Simulation summary

PBEsol run on YIn3AlN5 (R3m) finished: directionally averaged hole effective mass (harmonic mean) = 0.437 m_e, Hill shear modulus = 32.73 GPa, isotropic Young's modulus in the Voigt–Reuss–Hill (VRH) scheme = 90.95 GPa, c11 = 209.3 GPa, c12 = 102.5 GPa
PET-OMat-S (machine-learned potential) run on SnWS2Se2 (P-3m1) (remark: doubtful: it includes the strain energy of another functional's geometry) finished: formation enthalpy = -0.27 eV/atom
mBJ run on NaSrGeNbO6 (F-43m) (remark: doubtful) finished: directionally averaged hole effective mass (harmonic mean) = 1.579 m_e
PBEsol run on UFeGa5 (P4/mmm), ε = +3% along [110], all other strain components zero (remark: doubtful) finished: N(E) within ~0.2 eV of EF = 0.891 states/eV per atom, electron spin polarization in an energy window around EF = 10.54 %, largest on-site spin moment = 1.375 μ_B, strain energy = 8.305 meV/atom, applied uniaxial stress (σ > 0 for tension) = 5.047 GPa
LDA (VWN) run on CrZn12 (Im-3) (remark: not the ground state) finished: net magnetic moment μ = 0.16 μB per atom
r2SCAN run on VMoNi8 (P4/m) finished: N(E) within ~0.2 eV of EF = 1.114 states/eV per atom, Hill shear modulus = 95.91 GPa, isotropic Young's modulus in the Voigt–Reuss–Hill (VRH) scheme = 254.2 GPa, c11 = 343.9 GPa, c12 = 174.6 GPa, c13 = 206.9 GPa
r2SCAN run on copper selenophosphate (Pmn21) finished: lattice parameter a = 7.677 Å, lattice parameter b = 6.667 Å, lattice parameter c = 6.377 Å, crystallographic density Dx = 5.470 g/cm^3, mean nearest-neighbour (NN) spacing = 2.316 Å; vs experiment: a = 7.697, b = 6.661, c = 6.381 Å (diffraction, on the paper's own axes)
HISS run on YGaSnSi (P4/mmm), (110)-plane biaxial strain: +3%, cell clamped out of plane finished: calculated VBM–CBM gap = 0.00 eV